PbSi$_{2}$Ge$_{2}$ [Cm, #8] / DFT-PBEsol / electronic density of states near the Fermi level (within about 0.2 eV): 0.099 states/eV per atom
NaICl$_{2}$ [C2/c, #15], biaxial ε$_{∥}$ = -1%, (001) plane / DFT-PBEsol / lowest zone-center optical phonon frequency (negative if imaginary): 27.58 1/cm
Mg$_{4}$NiRh [Cmmm, #65], biaxial ε$_{∥}$ = -1%, (010) plane / DFT-r2SCAN (remark: without LO-TO splitting) / highest Γ-point phonon frequency: 321 1/cm
CsCd$_{2}$ [Imma, #74] / DFT-r2SCAN (remark: doubtful: two programs disagree under PBEsol) / avg. NN distance r$_{NN}$: 3.297 Å / cell length c: 8.809 Å / mean Cd-site bond distance (CN = 4): 3.152 Å
NiAs-type MgSe [P63/mmc], +2% biaxial strain in the (0001) plane / DFT-r2SCAN / volume per atom: 21.1 Å³ per atom
InGaAsP [I212121] / DFT-PBEsol / volume per atom: 23.9 Å³ per atom
B$_{5}$N$_{4}$As [I$\bar{4}$, #82] / RS-DDH / computed minimum direct band gap: 4.821 eV
LiYSe$_{2}$ [R3m, #160] / LDA (VWN) / computed minimum direct band gap: 2.234 eV
Sr3CaH8 [I4/mmm] / DFT (LDA) / ΔE$_{f}$: -0.76 eV/atom
InBiCl$_{6}$ [P312, #149] / rVV10 / ΔE$_{f}$: -1.22 eV/atom
Hf$_{3}$ZnAl$_{3}$Si$_{2}$ [P$\bar{6}$2m, #189] / DFT-r2SCAN / room-temperature resistivity: 74.1 μΩ cm
Al3AsSb2 [P3m1], -2.4% biaxial strain in the (0001) plane / DFT-PBEsol / E$_{strain}$: 12.70 meV per atom / half-trace of the in-plane stress tensor (compression negative): -3.189 GPa
TiAl3-type VPd$_{3}$, biaxial ε$_{∥}$ = -2%, (001) plane / DFT-PBEsol (remark: without LO-TO splitting) / highest Γ-point phonon frequency: 245 1/cm
AgBSe$_{2}$ [Cc, #9], pressure: 8 GPa / PET-MAD-S 1.6 (machine-learned potential) (remark: doubtful) / lowest zone-center optical phonon frequency (negative if imaginary): 52.68 1/cm
NbAu$_{4}$ [I4/m, #87] / PBEsol+DMFT / largest paramagnetic-state d-shell local moment at long times: 0.476 μ_B / largest instantaneous d-shell magnetic moment: 1.842 μ_B / QP mass enhancement: 1.240
Al2NP [R3m], -1.2% biaxial strain in the (0001) plane / vdW-DF-C09 / E$_{strain}$: 2.729 meV per atom / half-trace of the in-plane stress tensor (compression negative): -2.111 GPa
La$_{6}$CoO$_{12}$ [R$\bar{3}$, #148] / DFT-PBEsol / net spin moment: 0.16 μ_B/atom
ScTi$_{2}$N [Cmmm, #65] / SOGGA11 / volume per atom: 15.6 Å³ per atom
Ba2OTe [P4/nmm] / CAM-B3LYP / computed band gap: 5.40 eV; vs measured: optical gap 2.93 eV (for light polarised perpendicular to c, at an unstated temperature, by optical absorption, on a thin flake of a single crystal)
Ra$_{3}$SrTe$_{4}$ [Cmmm, #65] / DD-RSH-CAM / computed band gap: 2.99 eV
AlB$_{3}$N$_{3}$P [R3m, #160] / DFT-PBEsol / volume per atom: 8.5 Å³ per atom
Ag2Cu2TiTe4 [I-42m] / r2SCAN+SOC / electron effective mass m*: 1.10 m_0
ordered Cs$_{0.25}$Rb$_{0.5}$K$_{0.25}$F [Imm2, #44] / DFT-r2SCAN / computed minimum direct band gap: 5.610 eV
SrGa2O4 [P21] / DD-r2SCANH / computed band gap: 6.42 eV; vs measured: SrGa2O4 (phase not stated): optical gap 4.7 eV (optical absorption)